DFT results

monoclinic CsRb(SH)(SeH) (Pm), (100) slab
functional: r²SCAN+rVV10
E_surf: 0.2 J m-2

cubic PbTiO3(100) (Pm-3m)
functional: r²SCAN+rVV10
remark: the crystal distorts in a learned potential
CBM depth below vacuum (semi-local functional): 3.59 eV
ionisation potential from a semi-local functional: 5.49 eV
observed: PbTiO3 (P4mm): ionisation energy 6.9 eV (valence band maximum relative to vacuum)

hexagonal ordered NaSe0.5S0.5 (P-6m2)
functional: DFT-HSE06
calculated band-gap energy: 1.8 eV

Y2Cu2O5 (Pna21)
functional: r²SCAN+U
shear elastic modulus: 54 GPa
elastic modulus: 143 GPa

tetragonal K2TiGeO5 (P4/nmm)
functional: DD-r²SCANH with spin-orbit coupling
calculated band-gap energy: 6.7 eV

tetragonal Ni2Pd4AgAu3 (P4mm)
functional: r²SCAN+rVV10
density: 13.91 g/cm^3
ΔE vs. competing phases: 33 meV per atom
energy of cohesion: 4.27 eV atom⁻¹
DOS at EF: 0.49 per eV per atom

hexagonal NaBeSb(11-24) (P63/mmc)
functional: r²SCAN+rVV10
E_surf: 0.7 J m-2

Si2S3Cl2 (C2/m)
functional: optB86b-vdW
magnetization M: 0.0 Bohr magnetons per atom

hexagonal Ti2P3(0001) (P63/mmc)
functional: DFT-r2SCAN
work function Φ: 5.8 eV

tetragonal LiLa2AgO4 (P4/mmm)
functional: r²SCANh
E_f: -2.6 eV atom⁻¹

triclinic MgMoO4 (P-1)
functional: r²SCAN+rVV10
E_f: -2.5 eV atom⁻¹
observed: MgMoO4 (C2/m): formation enthalpy -329.9 kcal/mol (298 K)

GeO2 (Pm)
functional: DFT-r2SCAN
magnetization M: 0.0 Bohr magnetons per atom

Ba7Ca8CdO16 (Pmn21)
functional: r²SCAN0
magnetization M: 0.0 Bohr magnetons per atom

monoclinic Ag2Cd2P3S9(021) (C2)
functional: DFT-r2SCAN
E_surf: 0.1 J m-2

Zr14NbAg2Hg2Sn (P42/m), (001) surface
functional: r²SCAN+rVV10
E_surf: 2.0 J m-2

TlAl7W12O48 (P1)
functional: DFT-HSE06
calculated band-gap energy: 4.8 eV

rhombohedral Ce2Y2UO10 (R-3m)
functional: DFT-HSE06
calculated smallest direct gap: 3.10 eV

rhombohedral Sc3GaO6 (R-3)
functional: DFT-HSE06
calculated smallest direct gap: 6.38 eV
calculated band-gap energy (incl. SOC): 6.27 eV
density: 4.40 g/cm^3
ΔE vs. competing phases: 13 meV per atom

monoclinic CoAlO3 (P21/c)
functional: DFT-r2SCAN
bulk elastic modulus: 266 GPa

orthorhombic Mn3Fe2GeSi2 (Cmcm)
functional: DFT-r2SCAN
calculated band-gap energy: 0.0 eV

tetragonal ZnBeSi2N4 (I-4)
functional: r²SCANh
calculated band-gap energy: 4.8 eV

tetragonal AgF2 (I4/mcm)
functional: DFT-r2SCAN
calculated band-gap energy: 0.2 eV
observed: AgF2 (alpha-AgF2, Pbca): band gap 2.2 eV (ceramic, spectroscopic ellipsometry)

tetragonal Cu4TiS4 (I-42m)
functional: DFT-HSE06
calculated smallest direct gap: 2.75 eV
density: 4.47 g/cm^3
ΔE vs. competing phases: 5 meV per atom

tetragonal NaFe4Pt2 (P42/mnm)
functional: DFT-r2SCAN
shear elastic modulus: 38 GPa
elastic modulus: 104 GPa

tetragonal Zr4NiGe (I422)
functional: DFT-PBEsol
mean atomic volume: 19 Å^3/atom

orthorhombic KPt2Sn (Pmmn)
functional: DFT-r2SCAN
E_f: -0.4 eV atom⁻¹

rhombohedral K2La2Se3 (R-3m)
functional: vdW-DF-cx
density: 3.99 g/cm^3
ΔE vs. competing phases: 35 meV per atom
DOS at EF: 0.41 per eV per atom

hexagonal LaIrIn (P63/mmc)
functional: DFT-r2SCAN
mean atomic volume: 24 Å^3/atom

orthorhombic Al2ZrO5 (Cmcm)
functional: DFT-HSE06
calculated smallest direct gap: 6.63 eV

triclinic Li2(NH3)2AsH (P1)
functional: G₀W₀@r²SCAN (with r²SCAN's spin-orbit coupling added)
calculated direct QP gap (G₀W₀+SOC): 3.93 eV
calculated ΔEg (direct minus fundamental, SOC-corrected G0W0): 0.06 eV

triclinic Zn2Ga2S5(-122) (P1)
functional: DFT-r2SCAN
E_surf: 0.6 J m-2

orthorhombic Th2TiN3 (Immm)
functional: DFT-r2SCAN
mean atomic volume: 15 Å^3/atom